Calculated properties

1. NaTlO2 (R-3m, rhombohedral), -3% biaxial strain in the (0001) plane: GGA-PBEsol lattice parameter a 3.267 Å, lattice constant c 16.86 Å, ρ_calc 8.292 g/cm3, avg. NN distance rNN 2.319 Å, minimum first-shell coordination distance d_min of Na 2.424 Å, maximum first-shell bond length around sodium 2.424 Å [lab value: unstrained NaTlO2 (α-NaFeO2 type, R-3m): a = 3.35, c = 16.52 Å]
2. α-diplatinum silicide, at 3 GPa: GGA-PBEsol lattice parameter a 3.915 Å, lattice constant c 5.912 Å, ρ_calc 15.33 g/cm3, avg. NN distance rNN 2.453 Å, minimum first-shell coordination distance d_min of Pt 2.453 Å, maximum first-shell bond length around platinum 2.956 Å [lab value: Pt2Si (I4/mmm) at ambient pressure: density 16.268 g/cm³ (X-ray); Pt2Si (I4/mmm) at ambient pressure: a = 3.948, c = 5.963 Å (diffraction)]
3. HfMoN2 (P-6m2, hexagonal): GGA-PBEsol lattice parameter a 2.975 Å, lattice constant c 5.514 Å, ρ_calc 11.88 g/cm3, avg. NN distance rNN 2.179 Å
4. B2 ZrRu: GGA-PBEsol lattice parameter a 3.232 Å, ρ_calc 9.460 g/cm3, avg. NN distance rNN 2.799 Å [lab value: a = 3.25 Å (CsCl type)]
5. zincblende cadmium(II) sulfide, +2% biaxial strain in the (111) plane: GGA-PBEsol lattice parameter a 5.878 Å, ρ_calc 4.730 g/cm3, avg. NN distance rNN 2.536 Å, minimum first-shell coordination distance d_min of Cd 2.536 Å, maximum first-shell bond length around cadmium 2.549 Å, strain perpendicular to the (111) plane -1.817 % [lab value: unstrained CdS (F-43m): a = 5.832 Å (X-ray diffraction); unstrained CdS (cubic, F-43m): density 4.82 g/cm³]
6. RuPtAgAl (F-43m, cubic): GGA-PBEsol lattice parameter a 6.158 Å, ρ_calc 12.26 g/cm3, avg. NN distance rNN 2.667 Å
7. YTl (R-3m, rhombohedral): GGA-PBEsol lattice parameter a 5.278 Å, lattice constant c 6.469 Å, ρ_calc 9.362 g/cm3, avg. NN distance rNN 3.232 Å, average distance between Tl and its 8 nearest neighbours 3.233 Å
8. FeSi-type cobalt monosilicide, at 4.5 GPa: GGA-PBEsol lattice parameter a 4.360 Å, ρ_calc 6.972 g/cm3, avg. NN distance rNN 2.286 Å, minimum first-shell coordination distance d_min of Co 2.286 Å, maximum first-shell bond length around cobalt 2.683 Å, volume change -1.762 % [lab value: CoSi (FeSi type (B20), P213) at ambient pressure: a = 4.447 Å (X-ray diffraction); CoSi (cubic, P213) at ambient pressure: density 6.6 g/cm³]
9. CsCl-type caesium bromide (Pm-3m, cubic): GGA-PBEsol lattice parameter a 4.247 Å, ρ_calc 4.613 g/cm3, avg. NN distance rNN 3.678 Å, average distance between Br and its 8 nearest neighbours 3.678 Å [lab value: a = 4.296 Å (CsCl type), density 4.44 g/cm³ (CsCl type, 293 K)]
10. B4 zinc monoxide, +0.8% biaxial strain in the (0001) plane: GGA-PBEsol lattice parameter a 3.263 Å, lattice constant c 5.183 Å, ρ_calc 5.654 g/cm3, avg. NN distance rNN 1.979 Å, minimum first-shell coordination distance d_min of O 1.979 Å, maximum first-shell bond length around oxygen 1.986 Å [lab value: unstrained ZnO (wurtzite, P63mc): a = 3.249, c = 5.207 Å (298 K, natural zincite), density 5.7 g/cm³ (300 K)]
11. antifluorite diberyllium carbide, at 20 GPa: GGA-PBEsol lattice parameter a 4.192 Å, ρ_calc 2.708 g/cm3, avg. NN distance rNN 1.815 Å, minimum first-shell coordination distance d_min of Be 1.815 Å, maximum first-shell bond length around beryllium 1.815 Å, volume change -8.001 % [lab value: Be2C (CaF2 type, Fm-3m) at ambient pressure: a = 4.34 Å; Be2C (Fm-3m) at ambient pressure: density 2.42 g/cm³]
12. YGaN2 (P3m1, trigonal), -3% biaxial strain in the (0001) plane: GGA-PBEsol lattice parameter a 3.414 Å, lattice constant c 5.626 Å, ρ_calc 5.458 g/cm3, avg. NN distance rNN 2.009 Å, minimum first-shell coordination distance d_min of Y 2.141 Å, maximum first-shell bond length around yttrium 2.304 Å
13. lithium nitrate (R-3c, rhombohedral), +2.4% biaxial strain in the (0001) plane: GGA-PBEsol lattice parameter a 4.801 Å, lattice constant c 14.73 Å, ρ_calc 2.337 g/cm3, avg. NN distance rNN 1.444 Å, minimum first-shell coordination distance d_min of O 1.262 Å, maximum first-shell bond length around oxygen 1.262 Å [lab value: unstrained LiNO3 (R-3c): density 2.37 g/cm³; unstrained LiNO3 (calcite type (NaNO3 structure), hexagonal cell, R-3c): a = 4.692, c = 15.206 Å (293 K)]
14. VFe2Al (Fm-3m): GGA-PBEsol lattice parameter a 5.640 Å, ρ_calc 7.022 g/cm3, avg. NN distance rNN 2.442 Å [lab value: a = 5.76 Å]
15. cadmium metaarsenate (P-31m, trigonal), +2.25% uniaxial strain along [0001]: GGA-PBEsol lattice parameter a 4.863 Å, lattice constant c 4.999 Å, ρ_calc 5.810 g/cm3, avg. NN distance rNN 1.905 Å, minimum first-shell coordination distance d_min of As 1.851 Å, maximum first-shell bond length around arsenic 1.851 Å [lab value: unstrained CdAs2O6 (P-31m): a = 4.827, c = 4.866 Å (293 K, diffraction)]
16. Co2ZrSi2 (I4/mmm, tetragonal): GGA-PBEsol lattice parameter a 3.705 Å, lattice constant c 9.584 Å, ρ_calc 6.698 g/cm3, avg. NN distance rNN 2.350 Å
17. rhombohedral tetraaluminium tricarbide, at 8 GPa: GGA-PBEsol lattice parameter a 3.290 Å, lattice constant c 24.60 Å, ρ_calc 3.111 g/cm3, avg. NN distance rNN 1.937 Å, minimum first-shell coordination distance d_min of Al 1.893 Å, maximum first-shell bond length around aluminum 2.136 Å [lab value: Al4C3 (D7_1, R-3m) at ambient pressure: a = 3.338, c = 25.117 Å; Al4C3 (hexagonal, R-3m) at ambient pressure: density 2.95 g/cm³ (298 K)]
18. CaBe2P2 (P-3m1): GGA-PBEsol lattice parameter a 3.715 Å, lattice constant c 6.547 Å, ρ_calc 2.548 g/cm3, avg. NN distance rNN 2.349 Å [lab value: a = 3.76, c = 6.641 Å (Guinier X-ray powder diffraction)]
19. NiAs-type PtSn (P63/mmc): GGA-PBEsol lattice parameter a 4.124 Å, lattice constant c 5.442 Å, ρ_calc 13.00 g/cm3, avg. NN distance rNN 2.732 Å, minimum first-shell coordination distance d_min of Pt 2.721 Å, maximum first-shell bond length around platinum 2.742 Å [lab value: a = 4.1, c = 5.432 Å (niggliite), density 13.18 g/cm³ (niggliite, nickeline group)]
20. KMgBi (P4/nmm, tetragonal): GGA-PBEsol lattice parameter a 4.870 Å, lattice constant c 8.349 Å, ρ_calc 4.568 g/cm3, avg. NN distance rNN 3.204 Å [lab value: a = 4.881, c = 8.382 Å]
21. lithium zinc phosphide (F-43m, cubic), at 3 GPa: GGA-PBEsol lattice parameter a 5.601 Å, ρ_calc 3.906 g/cm3, avg. NN distance rNN 2.425 Å, minimum first-shell coordination distance d_min of Zn 2.425 Å, maximum first-shell bond length around zinc 2.425 Å, volume change -3.825 % [lab value: LiZnP (antifluorite type, F-43m) at ambient pressure: a = 5.78 Å]
22. tetragonal caesium superoxide (I4/mmm, tetragonal): r²SCAN lattice parameter a 4.369 Å, lattice constant c 7.241 Å, ρ_calc 3.962 g/cm3, avg. NN distance rNN 1.871 Å, minimum first-shell coordination distance d_min of O 1.328 Å, maximum first-shell bond length around oxygen 1.328 Å [lab value: a = 6.293 Å (tetragonal), density 3.77 g/cm³ (tetragonal, 298 K)]
23. GaAlP2 (P-4m2, tetragonal), +1.2% biaxial strain in the (110) plane: GGA-PBEsol lattice parameter a 3.858 Å, lattice constant c 5.512 Å, ρ_calc 3.213 g/cm3, avg. NN distance rNN 2.370 Å, minimum first-shell coordination distance d_min of P 2.370 Å, maximum first-shell bond length around phosphorus 2.371 Å
24. 6H-carborundum (P63mc, hexagonal), -0.8% uniaxial strain along [0001]: GGA-PBEsol lattice parameter a 3.083 Å, lattice constant c 14.99 Å, ρ_calc 3.237 g/cm3, avg. NN distance rNN 1.881 Å, minimum first-shell coordination distance d_min of C 1.879 Å, maximum first-shell bond length around carbon 1.886 Å [lab value: unstrained SiC (wurtzite, 6-layer polytype, P63mc): a = 3.08 Å (listed c/a implies six-layer (6H) cell); unstrained SiC (α (6H), P63mc): density 3.2 g/cm³]